{"compound": "ordered Sn0.1Si0.4Ge0.5", "space_group": "Cm, no. 8", "system": "ε_[010] = +0.75%, uniaxial", "method": "PBEsol", "V/N [Å^3/atom]": 22.6}
{"compound": "ordered Ga0.5Al0.5Sb", "space_group": "P3m1, no. 156", "system": "ε_[11-20] = +1.5%, uniaxial", "method": "PBEsol", "V/N [Å^3/atom]": 29.1}
{"compound": "SiO2 (silicon(IV) oxide)", "space_group": "C2, no. 5", "method": "LDA", "V/N [Å^3/atom]": 16.5, "measured": "SiO2 (P3221): volume 12.56 Å³/atom (diffraction)"}
{"compound": "body-centered cubic vanadium metal", "system": "under 3 GPa", "method": "r2SCAN", "V/N [Å^3/atom]": 13.1, "measured": "V (Im-3m) at ambient pressure: volume 13.86 Å³/atom (diffraction)"}
{"compound": "antifluorite disodium telluride", "system": "ε_[111] = +2.4%, uniaxial", "method": "PBE+D3(BJ)", "V/N [Å^3/atom]": 31.4, "measured": "unstrained Na2Te (Fm-3m): volume 32.60 Å³/atom (diffraction)"}
{"compound": "Ru2Ge3", "space_group": "P-4c2, no. 116", "method": "SevenNet-0 (machine-learned potential)", "V/N [Å^3/atom]": 15.7, "measured": "volume 14.76 Å³/atom (diffraction)"}
{"compound": "B1 lutetium monoselenide", "method": "PET-OMat-S (machine-learned potential)", "V/N [Å^3/atom]": 22.4, "measured": "volume 21.67 Å³/atom (diffraction)"}
{"compound": "Sr2HfNbO6", "space_group": "I4/m", "system": "-1.5% biaxial strain in the (100) plane", "method": "PET-OMat-S (machine-learned potential)", "V/N [Å^3/atom]": 13.5}
{"compound": "beta′-ZnAu", "method": "PET-OMat-S (machine-learned potential)", "V/N [Å^3/atom]": 16.2, "measured": "volume 16.23 Å³/atom (diffraction)"}
{"compound": "PtSeTe", "space_group": "P3m1, no. 156", "system": "ε_[11-20] = -1.2%, uniaxial", "method": "PBEsol", "V/N [Å^3/atom]": 21.8}
{"compound": "NiFe", "space_group": "R-3m", "method": "EAM (force field)", "V/N [Å^3/atom]": 11.2, "measured": "NiFe (P4/mmm): volume 11.49 Å³/atom (diffraction)"}
{"compound": "Nb2Ti2ZrN5", "space_group": "R3m, no. 160", "system": "ε_[0001] = -1.2%, uniaxial", "method": "PBEsol", "V/N [Å^3/atom]": 10.2}